Computed values

1. N$_{2}$WZr [P$\bar{6}$, no. 174]: rSCAN near-Fermi-level density of states (DOS, window half-width ≈ 0.4 eV) 0.155 states/eV per atom
2. ordered MoS$_{0.5}$Te$_{1.5}$ [P3m1, no. 156], neutral sulfur vacancy, 24-atom cell, from the pure elements: MACE-MPA-0 (machine-learned potential) (remark: doubtful: it includes the strain energy of another functional's geometry) energy of formation 2.88 eV
3. Zn3CdCl8 [R-3m], neutral Cl vacancy (next to 1 Cd and 2 Zn), 24-atom cell, from the pure elements: r²SCAN+D3(BJ) energy of formation 3.62 eV
4. zinc-blende AlP, (110) slab, 7.7 Å film: DFT-r2SCAN calculated smallest direct gap 2.087 eV; vs measured: bulk AlP (F-43m): smallest direct gap 3.62 eV (experimental value from Madelung's handbook)
5. Bi$_{3}$SSbSe$_{2}$Te$_{3}$ [Cm, no. 8]: PBE+D3(BJ) ΔH$_{f}$ -0.26 eV per atom
6. zinc-blende SiGe [F-43m], (110) surface, 21.8 Å film, hydrogen-capped: DFT-r2SCAN film thickness t between the outermost non-hydrogen atom centers 19.55 angstrom, d$_{min}$ (non-H atoms only) 2.383 angstrom
7. Al2PAs [R3m], Pb substituting for Al (next to 1 As and 3 P), under -1.2% of biaxial strain in the (0001) plane ({111} on the underlying cubic axes), 1 in 14: mBJ calculated largest E$_{g}$ near the Fermi energy 1.146 eV, calculated E$_{LUMO}$ − E$_{HOMO}$ 0.152 eV
8. AgCrSe$_{2}$ [R3m, no. 160], (11$\bar{2}$0) slab, 7.5 Å film: DFT-PBE magnetic moment per atom 0.75 Bohr magnetons per atom
9. CdS$_{6}$Zn$_{5}$ [P3m1, no. 156], sulfur-site arsenic (site 1 of 6), 1 in 18: PET-OMAD-S (machine-learned potential) ΔE$_{sub}$ 2.19 eV
10. hexagonal LiO [P6$_{3}$/mmc, no. 194], (11$\bar{2}$0) slab, 7.9 Å film: PET-OMAD-S (machine-learned potential) surface energy 0.99 J m⁻²
11. Ba$_{2}$O$_{6}$TiZr [Cm, no. 8], neutral copper interstitial, 30-atom cell, from the pure elements: r²SCAN+rVV10 energy of formation 4.88 eV
12. Al2PSb [Cm]: DFT (LDA) (remark: doubtful: it includes the strain energy of another functional's geometry) ΔH$_{f}$ -0.33 eV per atom
13. Au [I4/mmm, no. 139], substitutional zinc atom, under +1.6% of biaxial strain in the (001) plane, 1 in 27: DFT-PBEsol ΔE$_{sub}$ -0.49 eV
14. Ga3AlIn2N6 [P31m], (10-10) surface, 4.9 Å film: PBE+D3(BJ) (remark: doubtful: it includes the strain energy of another functional's geometry) surface energy 1.86 J m⁻²
15. Ni2Al5 [P63/mmc]: r²SCAN+rVV10 near-Fermi-level density of states (DOS, window half-width ≈ 0.4 eV) 0.329 states/eV per atom
16. Al5BN6 [P-62m]: HSE06@PBE calculated electronic band gap 3.33 eV